| Compound | Space group | System | Functional | Remark | Result | measured |
|---|---|---|---|---|---|---|
| Ni4AuCuSn2 | R-3m | - | DFT (PBEsol) | - | V/N 13.5 Å^3/atom | - |
| silicon pyrophosphate | P6₃/m, hexagonal | +1.5% (0001) biaxial strain | DFT (PBEsol) | - | V/N 12.0 Å^3/atom | unstrained SiP2O7 (P21/c): volume = 11.01 Å³/atom (diffraction) |
| TaVRe | Imma, orthorhombic | ε_[001] = +1%, uniaxial | DFT (PBEsol) | - | a-axis lattice constant 5.008 Å; b lattice parameter 5.128 Å; lattice constant c 7.184 Å; theoretical density 15.05 g/cm^3; average nearest-neighbor distance ⟨dNN⟩ 2.666 Å; shortest Re–neighbor distance in the first coordination shell 2.537 Å | - |
| Ti₂CN | P3̄m1, trigonal | - | DFT (PBE) | - | V/N 10.0 Å^3/atom | - |
| FeRhPtAl | Pmmm, orthorhombic | at a pressure of 4.5 GPa | PET-OMat-S (machine-learned potential) | - | V/N 13.7 Å^3/atom | - |
| spinel MgTi₂O₄ | - | +2% (001) biaxial strain | r2SCAN+rVV10 | - | total magnetic moment per atom 0.28 μB per atom | - |
| InAl₅N₆ | Cm, monoclinic | ε_[100] = -1%, uniaxial | PET-OMAD-S (machine-learned potential) | - | V/N 11.2 Å^3/atom | - |
| AlB5N6 | P-62m | - | GFN1-xTB (tight binding) | - | V/N 10.2 Å^3/atom | - |
| cubic perovskite cesium cadmium fluoride | - | -1.6% (001) biaxial strain | DFT (LDA) | - | electron effective mass m* 0.38 m₀ | - |
| SnSi4Ge5 | R3m | -3% biaxial strain in the (0001) plane | DFT (PBE) | - | a-axis lattice constant 3.919 Å; lattice constant c 50.31 Å; theoretical density 4.423 g/cm^3; average nearest-neighbor distance ⟨dNN⟩ 2.418 Å; shortest Sn–neighbor distance in the first coordination shell 2.548 Å; d_max from Sn to its first coordination shell 2.665 Å | - |
| LiNbO3-type ZnSnO3 | R3c | - | DFT (PBE) | - | V/N 11.7 Å^3/atom | - |
| Ga₂PAs | P3m1, trigonal | - | PBE+D3 | without LO-TO splitting | maximum zone-center phonon frequency (no LO-TO splitting) 354 cm⁻¹ | - |